Calculated properties

With DFT (r2SCAN), we obtain for ScKBr4 in Cmmm, no. 65 (+4.5% shear strain between [001] and [100]) a calculated electronic band gap of 2.80 eV.

With MACE-MPA-0 (machine-learned potential), we obtain for TaWTiN3 in P-62m a modulus of rigidity (Hill average) of 72.99 GPa, a Young's modulus (Voigt–Reuss–Hill average) of 201.6 GPa, a maximum zone-centre vibrational frequency of the computational cell of 540.5 cm^-1, a ΔE relative to the P-6 configuration of -20.95 meV atom⁻¹, a VRH Poisson's ratio of 0.381 and a longitudinal wave velocity of the polycrystalline aggregate of 5.611 km/s.

With hybrid DFT (HSE06), we obtain for wurtzite AlSb in P63mc a calculated electronic band gap of 1.56 eV. Experiment gives AlSb (F-43m) a band gap of 1.6 eV.

With PET-OMat-S (machine-learned potential), we obtain for Ga2TlAs3 in I-4m2, no. 119 a modulus of rigidity (Hill average) of 27.75 GPa, a Young's modulus (Voigt–Reuss–Hill average) of 70.96 GPa, a second-order elastic constant C11 of 94.69 GPa, a second-order elastic constant C12 of 23.98 GPa, a second-order elastic constant C13 of 41.17 GPa and a second-order elastic constant C33 of 78.54 GPa.